According to LDA, Li2TaSbN4 (space group C2/m) has an electron effective mass of 0.77 m_e.
According to MACE-MPA-0+D3(BJ) (machine-learned potential), rutile germanium oxide has an elastic constant C44 of 143.8 GPa, a Poisson's ratio (Hill average) of 0.242, a longitudinal speed of sound in a polycrystal of 8.069 km/s, a transverse speed of sound in a polycrystal of 4.707 km/s and an elastic Debye temperature of 732.3 K. In the lab, it shows a C44 of 161.5 GPa (single crystal, ultrasonics), a Poisson's ratio of 0.26 (tetragonal, isotropic average), a longitudinal speed of sound of 8.56 km/s (rutile, 298 K), a transverse speed of sound of 4.85 km/s (rutile, polycrystal) and a Debye temperature of 870 K (tetragonal).